Computed values

crystal, symmetry, system, method, remark, ionization potential [eV], observed
Al5GaN6, P31m, "(10-10) surface, 14.1 Å film", PBE+D3, -, 5.88, -
ordered InP0.2As0.8, R3m, "(11-20) facet, 6.4 Å slab", DFT-PBEsol, -, 4.96, -
In2AsSb, Pmn21, "(100) surface, 4.5 Å film", DFT-PBE, -, 4.96, -
AlGaPSb, -, "thin (11-20)-oriented layer, ~8 Å thick, indexed on the ordered crystal's axes", DFT (r2SCAN), -, 5.31, -
Li3PS2Se2, P-421m, "(100) facet, 15.4 Å slab", DFT-PBE, -, 5.92, -
ordered AlP0.5As0.5, R3m, "(11-20) facet, 9.9 Å slab", HSEsol, -, 5.98, -
P-AuBr, -, "freestanding sheet, 1L nanosheet", DFT (LDA), -, 5.53, -
AlAs3GaIn, Imm2, "(010) facet, 8.2 Å slab", PBEsol+D3, -, 5.04, -
In2O3, C2/m, "(110) facet, 12.7 Å slab", DFT-PBEsol, -, 6.02, In2O3 (Ia-3): ionisation energy 8.15 eV
delta-GaSe, -, "freestanding sheet, 1L nanosheet", DFT (LDA), -, 6.08, GaSe (P-6m2): ionisation energy 5.4 eV (ultraviolet photoemission in ultrahigh vacuum)
Ga4S2SeTe, -, "neutral tellurium-on-selenium antisite in a sheet, supercell of 32 atoms", hybrid DFT (HSE06), doubtful, 6.00, -
clausthalite (PbSe), -, "(001) facet, 9.3 Å slab", revPBE, -, 4.34, -
CdO2Pd, Pmna, "(110) facet, 3.5 Å slab", DFT-PBE, -, 5.47, -
WMoTe4, -, "neutral Mo-on-W antisite in a sheet, under +0.8% of biaxial strain in its plane, 36-atom cell", hybrid DFT (HSE06), -, 5.19, -
Br2Mn, -, freestanding sheet, PBE+U, -, 6.61, -
AlGaLi2O4, C2/m, "(010) facet, 4.3 Å slab", DFT-PBEsol, -, 5.37, -